1. Ca2CdTeO6 (space group R3): vdW-DF3-opt1 calculated electronic band gap 2.05 eV [measured: Ca2CdTeO6 (P21/c): band gap 3.9 eV (powder, diffuse reflectance)]
2. SnSi3 (space group Cmcm), -1.5% biaxial strain in the (100) plane: AM05 density of states N(E) averaged over approximately E$_F$ ± 0.2 eV 0.209 states/eV per atom, average of the two in-plane principal stresses (tension taken as positive) -1.685 GPa
3. alpha-diplatinum silicide, [110]–[001] shear strain: +3.6%: optB88-vdW density of states N(E) averaged over approximately E$_F$ ± 0.2 eV 0.246 states/eV per atom, average electron speed at the Fermi level 10.84 10⁵ m/s, strain energy per atom 2.947 meV atom⁻¹, σ$_{shear}$ 1.625 GPa
4. trigonal CdHg$_3$Zn$_4$S$_8$ (space group P3m1): Stillinger-Weber (force field) (remark: without LO-TO splitting) highest optical phonon frequency at Γ 451 cm-1
5. SrY2F8 (space group C2/m): DFT-r2SCAN lowest optical phonon frequency at Γ (imaginary shown as negative) 14.19 cm-1, average ε$_∞$ 2.411, directionally averaged long-wavelength refractive index 1.553
6. tetragonal WRu$_3$Al$_2$ (space group P4/mmm), +2% biaxial strain parallel to (100): DFT-r2SCAN lowest optical phonon frequency at Γ (imaginary shown as negative) 104.6 cm-1
7. trigonal AlSnO$_3$ (space group P$\bar{3}$1m), in the unit cell of AlGeO$_3$: DFT-HSE06 calculated minimum vertical band gap 4.242 eV
8. rhombohedral AuBiS$_2$ (space group R$\bar{3}$m), -0.75% biaxial strain parallel to (0001): DFT-PBEsol (remark: without LO-TO splitting) highest optical phonon frequency at Γ 396 cm-1